- rock-salt InN (Fm-3m): GAM density of states N(E) averaged over approximately EF ± 0.2 eV 0.152 states/eV per atom, ⟨vF⟩ 2.627 10⁵ m/s
- WAlO4 (Cmmm), +3.6% biaxial strain in the (010) plane, other dimensions held: rSCAN density of states N(E) averaged over approximately EF ± 0.2 eV 0.176 states/eV per atom, E_strained − E_unstrained 49.62 meV/atom, average in-plane stress (tensile positive) 20.93 GPa
- monoclinic Zr2P2O (C2/m, monoclinic), biaxially strained by -1% in the (100) plane: HISS+SOC density of states N(E) averaged over approximately EF ± 0.2 eV 0.065 states/eV per atom, E_strained − E_unstrained 2.884 meV/atom, average in-plane stress (tensile positive) -2.454 GPa
- NiAg (R-3m): AM05 density of states N(E) averaged over approximately EF ± 0.2 eV 1.184 states/eV per atom, ⟨vF⟩ 2.514 10⁵ m/s, electron spin polarization in an energy window around EF -68.19 %, highest spin magnetic moment among all atomic sites 0.528 μB
- hexagonal SnPtBa (P-6m2, hexagonal): OFR2 density of states N(E) averaged over approximately EF ± 0.2 eV 0.842 states/eV per atom, ⟨vF⟩ 4.073 10⁵ m/s
- cubic AlCu2Mn (Fm-3m, cubic), in the unit cell of MnNi2Al: HISS density of states N(E) averaged over approximately EF ± 0.2 eV 0.249 states/eV per atom, electron spin polarization in an energy window around EF -20.27 %, highest spin magnetic moment among all atomic sites 4.253 μB [measured: unstrained AlCu2Mn (Fm-3m): ordered moment = 3.7 μB (for Mn, 77 K, neutron diffraction)]
- Rh2CuSn (Fm-3m), on the lattice of Rh2CuGe: LDA density of states N(E) averaged over approximately EF ± 0.2 eV 0.343 states/eV per atom, ⟨vF⟩ 5.688 10⁵ m/s
- cubic Zn2AuHf (Fm-3m, cubic): SCAN+rVV10 density of states N(E) averaged over approximately EF ± 0.2 eV 0.512 states/eV per atom, ⟨vF⟩ 4.547 10⁵ m/s
- MnP-type WP (Pnma), +2% biaxial strain in the (010) plane, other dimensions held: PBEsol density of states N(E) averaged over approximately EF ± 0.2 eV 0.466 states/eV per atom, E_strained − E_unstrained 21.81 meV/atom, average in-plane stress (tensile positive) 11.47 GPa
- tetragonal PdPtAgTa (I-4m2, tetragonal): r2SCAN+SOC density of states N(E) averaged over approximately EF ± 0.2 eV 0.817 states/eV per atom, ⟨vF⟩ 2.642 10⁵ m/s
- cubic AgNiZr2 (Fm-3m, cubic): PBEsol density of states N(E) averaged over approximately EF ± 0.2 eV 1.298 states/eV per atom, ⟨vF⟩ 3.190 10⁵ m/s, modulus of rigidity (Hill average) 10.41 GPa, isotropic Young's modulus in the Voigt–Reuss–Hill (VRH) scheme 30.45 GPa, C11 139.8 GPa, C12 134.4 GPa
- rhombohedral Bi2HfBa (R-3m, rhombohedral), biaxially strained by +1% in the (0001) plane: r2SCAN density of states N(E) averaged over approximately EF ± 0.2 eV 0.178 states/eV per atom, ⟨vF⟩ 5.331 10⁵ m/s, E_strained − E_unstrained 1.463 meV/atom, average in-plane stress (tensile positive) 0.695 GPa
- orthorhombic PdPtZr2 (Cmmm, orthorhombic), in the unit cell of Ti2PtPd: LDA density of states N(E) averaged over approximately EF ± 0.2 eV 0.700 states/eV per atom, ⟨vF⟩ 6.216 10⁵ m/s
- beta-strontium disilicide: HISS density of states N(E) averaged over approximately EF ± 0.2 eV 0.250 states/eV per atom
- cubic CuIrSc2 (Fm-3m, cubic): r2SCAN density of states N(E) averaged over approximately EF ± 0.2 eV 0.548 states/eV per atom, ⟨vF⟩ 5.178 10⁵ m/s, modulus of rigidity (Hill average) 49.52 GPa, isotropic Young's modulus in the Voigt–Reuss–Hill (VRH) scheme 132.4 GPa, C11 181.8 GPa, C12 112.5 GPa
- orthorhombic WTi3CN (Imm2, orthorhombic): r2SCAN density of states N(E) averaged over approximately EF ± 0.2 eV 0.406 states/eV per atom, Drude ħω_p (rms average over x, y and z) 3.330 eV, orientationally averaged ρλ figure of merit 17.29 10⁻¹⁶ Ω m²
- LaYCdZn (P4mm): HSE06 density of states N(E) averaged over approximately EF ± 0.2 eV 0.835 states/eV per atom, ⟨vF⟩ 2.682 10⁵ m/s, modulus of rigidity (Hill average) 25.32 GPa, isotropic Young's modulus in the Voigt–Reuss–Hill (VRH) scheme 65.15 GPa, C11 67.45 GPa, C12 40.68 GPa
- Bi2Te3-type indium(III) telluride (R-3m, rhombohedral): r2SCAN+D3(BJ) density of states N(E) averaged over approximately EF ± 0.2 eV 0.231 states/eV per atom
- tetragonal NiPtMo2 (I4/mmm, tetragonal): SCAN density of states N(E) averaged over approximately EF ± 0.2 eV 0.923 states/eV per atom, ⟨vF⟩ 3.636 10⁵ m/s
- hexagonal AgPd (P-6m2, hexagonal): BEEF-vdW density of states N(E) averaged over approximately EF ± 0.2 eV 0.498 states/eV per atom, ⟨vF⟩ 6.269 10⁵ m/s, Drude ħω_p (rms average over x, y and z) 5.932 eV, unscreened plasma energy in the basal plane 6.065 eV, Drude plasma frequency for light polarized along c 5.657 eV, orientationally averaged ρλ figure of merit 9.885 10⁻¹⁶ Ω m²
- rhombohedral AlAgRu4Mo2 (R-3m, rhombohedral), under uniaxial strain of -1.2% in the [0001] direction: LAK density of states N(E) averaged over approximately EF ± 0.2 eV 0.281 states/eV per atom
- Hf2B (R3m): HSE06 density of states N(E) averaged over approximately EF ± 0.2 eV 0.437 states/eV per atom
- tetragonal NiVTi2 (P4/mmm, tetragonal): OFR2 density of states N(E) averaged over approximately EF ± 0.2 eV 1.122 states/eV per atom, ⟨vF⟩ 3.041 10⁵ m/s
- Sc2Si3 (Fdd2): vdW-DF-cx density of states N(E) averaged over approximately EF ± 0.2 eV 0.379 states/eV per atom
- orthorhombic Zr4Sn3HfN2 (Fmmm, orthorhombic): LDA density of states N(E) averaged over approximately EF ± 0.2 eV 0.717 states/eV per atom
- Sc2InAlC (P4/mmm): HSE06 density of states N(E) averaged over approximately EF ± 0.2 eV 0.113 states/eV per atom
- orthorhombic ordered Sn0.5Ge2.5C (Cmm2, orthorhombic), at a pressure of 8 GPa: OFR2 density of states N(E) averaged over approximately EF ± 0.2 eV 0.199 states/eV per atom
- Sr2CoRuFe2Si4 (C222): r2SCAN density of states N(E) averaged over approximately EF ± 0.2 eV 0.602 states/eV per atom
- InB3P3Sb (R3m): r2SCAN density of states N(E) averaged over approximately EF ± 0.2 eV 0.115 states/eV per atom
- orthorhombic Ru3W (Pmm2, orthorhombic): r2SCAN density of states N(E) averaged over approximately EF ± 0.2 eV 0.826 states/eV per atom, ⟨vF⟩ 4.628 10⁵ m/s, Drude ħω_p (rms average over x, y and z) 6.575 eV, orientationally averaged ρλ figure of merit 6.532 10⁻¹⁶ Ω m², total-energy difference E − E_P63/mmc 41.32 meV/atom
- CaPd2AgZn2 (P-3m1): r2SCAN density of states N(E) averaged over approximately EF ± 0.2 eV 0.371 states/eV per atom
- rhombohedral PbInTe (R-3m, rhombohedral): LDA density of states N(E) averaged over approximately EF ± 0.2 eV 0.197 states/eV per atom